First-principles data

formula & symmetry & case & measured & method & result \\
\hline
barium zinc sulfide (Ba$_{2}$ZnS$_{3}$) & Pnma & biaxially strained by +1.6% in the (001) plane, cell otherwise fixed & unstrained Ba2ZnS3 (Pnma): band gap = 3.18 eV (powder, optical absorption spectrum) & DFT-r2SCAN & theoretical smallest direct gap 2.372 eV \\
gallium aluminum phosphide (GaAl$_{2}$P$_{3}$) & Cc & +2% [100] uniaxial strain & - & r²SCAN+D3(BJ) & theoretical smallest direct gap 2.275 eV \\
InAlAgLiS$_{4}$ & I$\bar{4}$ & shear strain of +2.25% between the [001] and [100] directions & - & DD-r²SCANH & theoretical smallest direct gap 3.725 eV \\
cesium rubidium cadmium fluoride (CsRb$_{2}$CdF$_{5}$) & Immm & biaxially strained by -2.25% in the (100) plane, cell otherwise fixed & - & GLLB-SC & theoretical smallest direct gap 8.399 eV \\
Sr3Ca3HfO8 & C2/m & +1% uniaxial strain along [001] & - & DFT-HSE06 & theoretical smallest direct gap 5.477 eV; energy relative to the unstrained cell 0.672 meV/atom; uniaxial stress, positive in tension 1.498 GPa \\
C2Cl16Si6 & P-1 & at 1.5 GPa & - & revPBE0 & theoretical smallest direct gap 6.739 eV \\
Y2Pd2O5 & P42/m & - & - & DFT-PBEsol & theoretical smallest direct gap 1.515 eV \\
C14H14N4O4 & P-1 & +1.5% biaxial strain in the (100) plane & - & HSE06+D3 & theoretical smallest direct gap 3.212 eV \\
α-Ga$_{4}$GeO$_{8}$ & C2/m & - & - & DFT-r2SCAN & theoretical smallest direct gap 2.971 eV \\
Pb$_{5}$S$_{2}$Se$_{2}$Te & R3m & - & - & DFT-HSE06 & theoretical smallest direct gap 0.888 eV \\
GaHgCdCuS$_{4}$ & I$\bar{4}$ & - & - & GW (G0W0@HSE06) & theoretical smallest direct gap 1.449 eV \\
CH$_{6}$F$_{6}$N$_{3}$Bi & R$\bar{3}$m & - & - & r²SCAN+D3(BJ) & theoretical smallest direct gap 1.219 eV \\
cubic AlLaO$_{3}$ & Pm$\bar{3}$m & - & AlLaO3 (R-3c): band gap = 5.6 eV (single crystal, optical measurement) & DFT-r2SCAN & theoretical smallest direct gap 4.139 eV \\
TiPt2SSe5 & Cm & - & - & HSE06+D3(BJ) & theoretical smallest direct gap 1.137 eV \\
corundum-type Ta$_{2}$Mg$_{4}$O$_{9}$ & P$\bar{3}$c1 & +1.5% biaxial strain parallel to (0001) & - & B3LYP & theoretical smallest direct gap 6.100 eV \\
In$_{3}$Al$_{3}$P$_{2}$As$_{3}$Sb & Pmm2 & - & - & MS2 & theoretical smallest direct gap 1.003 eV \\
SnSSe & - & freestanding sheet & - & HSE06@PBE & theoretical smallest direct gap 2.155 eV \\
Ga$_{2}$MgGeN$_{4}$ & Pmm2 & lattice fixed to that of MgGa$_{2}$SnN$_{4}$ & - & DFT-HSE06 & theoretical smallest direct gap 1.867 eV \\
MgZn4STe4 & I-4m2 & +4.5% uniaxial strain along [110] & - & DFT-PBEsol & theoretical smallest direct gap 1.147 eV \\
Al$_{2}$Se$_{3}$S$_{2}$ & Cm & +2% [010] uniaxial strain & - & DFT-r2SCAN & theoretical smallest direct gap 2.393 eV \\
SrCuSeF & P4/nmm & on the lattice of SrCuSF & SrCuSeF (P4/nmm): optical gap = 2.8 eV (at an unstated temperature, by optical transmission, on a film) & r²SCAN+D3(BJ) & theoretical smallest direct gap 2.266 eV \\
C$_{23}$H$_{12}$F$_{3}$NO$_{6}$S$_{4}$ & P$\bar{1}$ & - & - & r²SCAN+D3(BJ) & theoretical smallest direct gap 1.113 eV \\
PtNa$_{2}$C$_{6}$N$_{6}$ & P$\bar{3}$1m & +1.5% biaxial strain parallel to (0001) & - & DFT-HSE06 & theoretical smallest direct gap 7.273 eV; energy relative to the unstrained cell 0.309 meV/atom; mean in-plane stress, positive in tension 0.312 GPa \\
gallium aluminum arsenide (Ga$_{3}$Al$_{5}$As$_{8}$) & Cm & - & - & WC & theoretical smallest direct gap 1.089 eV \\
LuSbO$_{4}$ & I4$_{1}$/amd & - & - & DFT-HSE06 & theoretical smallest direct gap 4.193 eV; median energy of the optical transitions 10.78 eV \\
sodium barium tantalum oxide (NaBa$_{4}$Ta$_{3}$O$_{12}$) & Im$\bar{3}$m & - & - & DFT-HSE06 & theoretical smallest direct gap 4.694 eV \\
C$_{2}$N$_{2}$Te$_{2}$Se & Pnma & under an applied pressure of 1 GPa & - & PBE0-1/3 & theoretical smallest direct gap 3.162 eV \\
Bi$_{2}$Te$_{2}$ICl & P3m1 & - & - & HSE06+D3 & theoretical smallest direct gap 1.512 eV \\
Ba2Sc2O5 & Pbam & at 2 GPa & - & DFT-HSE06 & theoretical smallest direct gap 4.399 eV; median energy of the optical transitions 10.24 eV \\
lithium niobium oxide (Li$_{7}$NbO$_{6}$) & R3 & - & - & PBE0 & theoretical smallest direct gap 6.405 eV \\
Pb$_{2}$Ca$_{2}$SbBiSe & I4mm & - & - & DFT-HSE06 & theoretical smallest direct gap 0.889 eV \\
barium indium oxide (BaIn$_{2}$O$_{4}$) & P2$_{1}$/m & +1.6% biaxial strain parallel to (100) & unstrained BaIn2O4 (monoclinic, P21/c): band gap = 2.8 eV (powder, diffuse reflectance) & DFT-HSE06 & theoretical smallest direct gap 3.637 eV \\